Calculated properties

Within r2SCAN, Ti3IrAl2N in Fd-3m, No. 227 is found to have an Al quadrupolar coupling magnitude of 2.03 MHz, a highest nuclear quadrupole resonance frequency of aluminum of 0.610 MHz, a Vzz(N) of -0.50 ×10²¹ V/m², an EFG asymmetry parameter η at the N site of 0.00, a N quadrupolar coupling magnitude of 0.246 MHz and a highest nuclear quadrupole resonance frequency of nitrogen of 0.184 MHz. LaTaIr2Al in I-4m2, No. 119 was studied in r2SCAN, where its Ta quadrupolar coupling magnitude equals 789 MHz, its highest nuclear quadrupole resonance frequency of tantalum equals 169 MHz, its Vzz(Al) equals 0.52 ×10²¹ V/m², its EFG asymmetry parameter η at the Al site equals 0.00, its Al quadrupolar coupling magnitude equals 1.86 MHz and its highest nuclear quadrupole resonance frequency of aluminum equals 0.558 MHz. Sr8As5I in I-4, No. 82 was studied in r2SCAN+rVV10, where its energy above the convex hull equals 0.0 meV per atom, its cohesion energy equals 3.77 eV atom⁻¹, its crystal density equals 4.63 g/cm3 and its energy of formation including the spin-orbit interaction equals -1.465 eV atom⁻¹. Within r2SCAN, MnRhTiTe4 in P1 is found to have a ΔEf of -0.6 eV atom⁻¹. CsErZnSe3 in Cmcm, No. 63 was studied in r2SCAN+rVV10, where its V/N equals 29 Å^3/atom. As measured, CsErZnSe3 (Cmcm) has a volume of 29.45 Å³/atom (153 K, diffraction). Within r2SCAN, TlRaIO6 in P312, No. 149 is found to have a mean Tl Bader volume of 16.6 Å3, a mean Ra Bader volume of 30.8 Å3, a mean I Bader volume of 8.6 Å3 and a mean O Bader volume of 16.5 Å3. Within HSE06, FeI2Cl2 in Cmmm, No. 65 is found to have a max. abs. magnetic moment per Fe atom (within atomic spheres) of 3.88 μ_B and a max. abs. magnetic moment per Cl atom (within atomic spheres) of 0.17 μ_B. Within r2SCAN, LaNi2AsP in P4/nmm is found to have a stiffness coefficient c11 of 205 GPa, a stiffness coefficient c12 of 87.9 GPa, a stiffness coefficient c13 of 99.8 GPa, a stiffness coefficient c33 of 213 GPa, a stiffness coefficient c44 of 90.1 GPa and a stiffness coefficient c66 of 55.4 GPa. Sr2Zn3SnGe4 in P-4m2, No. 115 was studied in r2SCAN, where its volume-normalized absorption cross section of a small nanosphere in water (400–700 nm) equals 12 μm²/μm³ and its volume-normalized absorption cross section of a small nanosphere in water (700–1350 nm) equals 4.5 μm²/μm³. In2Te5 in I4/m, No. 87 was studied in r2SCAN+rVV10 shifted to the HSE06 gap, where its calculated optical absorption onset relative to Eg equals 0.10 eV, its optical absorption edge at 10 μm⁻¹ (direct transitions only) equals 2.04 eV, its α at 589 nm (direct transitions only) equals 11 per μm and its ideal solar cell efficiency for a 0.5 μm thick absorber with direct absorption only equals 27.5 %. Sc3CoAu in Fmmm, No. 69 was studied in r2SCAN, where its 3d-projected local density of states at the Fermi level per eV per scandium atom equals 0.71, its 3d-projected local density of states at the Fermi level per eV per cobalt atom equals 0.26 and its 5d-projected local density of states at the Fermi level per eV per gold atom equals 0.086. FeIn2SbO7 in Imma, No. 74 was studied in r2SCAN+U, where its stiffness coefficient c44 equals 58.1 GPa, its stiffness coefficient c55 equals 63.4 GPa and its stiffness coefficient c66 equals 120 GPa. Li3InAs2 in Ibam, No. 72 was studied in r2SCAN, where its distance between the nearest lithium and arsenic atoms equals 2.59 Å and its distance between the nearest indium and arsenic atoms equals 2.69 Å. NaPbClF2 in Cmcm was studied in r2SCAN shifted to the HSE06 gap, where its index of refraction for a-polarized light (589 nm) equals 1.85, its RI at 589 nm (along b) equals 1.79 and its refractive index for 589 nm light polarised parallel to the c-axis equals 1.84. Within r2SCAN+rVV10 shifted to the HSE06 gap, NpO2(IO3)2 in P2_1/c, No. 14 is found to have an optical absorption edge at 1 μm⁻¹ (direct transitions only) of 4.02 eV, a calculated optical absorption onset relative to Eg of 0.61 eV, an optical absorption edge at 10 μm⁻¹ (direct transitions only) of 4.53 eV, an α at 589 nm (direct transitions only) of 0.00 per μm and an ideal solar cell efficiency for a 0.5 μm thick absorber with direct absorption only of 0.1 %. Within r2SCAN, Rb2Mo2O7 in P-1, No. 2 is found to have a ΔEf of -2.2 eV atom⁻¹. Within r2SCAN, LiAg3HfS4 in P-43m, No. 215 is found to have a distance between the nearest hafnium and sulfur atoms of 2.44 Å, a distance between the nearest silver and sulfur atoms of 2.55 Å and a distance between the nearest lithium and sulfur atoms of 2.77 Å. SrGaNbO5 in C2/c, No. 15 was studied in r2SCAN shifted to the HSE06 gap, where its long-wavelength index of refraction equals 1.98, its high-frequency dielectric constant ε∞ equals 3.94, its real refractive index (589 nm) equals 2.03, its zero-frequency electronic birefringence Δn(0) equals 0.037, its refractive-index anisotropy at 589 nm equals 0.048 and its Abbe coefficient equals 28. Within HSE06, NaTl2Br3 in Immm, No. 71 is found to have a calculated bandgap of 3.0 eV. Within r2SCAN, CdGeO3 in C2/c, No. 15 is found to have a V/N of 13 Å^3/atom. As measured, CdGeO3 (C2/c) has a volume of 13.41 Å³/atom (diffraction). Within r2SCAN, Hf3Zr3FeGa2 in P-62m is found to have a calculated bandgap of 0.0 eV. Within r2SCAN+rVV10, SrCuBr3 in Pna2_1, No. 33 is found to have a Cu quadrupolar coupling magnitude of 48.2 MHz and a highest nuclear quadrupole resonance frequency of copper of 24.1 MHz. In2Se3 in P-3m1, No. 164 was studied in r2SCAN+rVV10, where its n-type DOS effective mass equals 0.58 m_0, its conduction-band effective DOS at room temperature equals 1.1e+19 per cm³, its gap to the next-higher conduction band equals 2.82 eV, its mh* equals 0.70 m_0, its effective hole mass for density of states calculations equals 4.0 m_0 and its Nv at room temperature equals 2e+20 per cm³. Within r2SCAN, LaNiAu in C2/m is found to have a spectral width of the hyperbolic regime of 0.00 eV and a mean imaginary part of the interband dielectric function from 800 to 2500 nm of 34.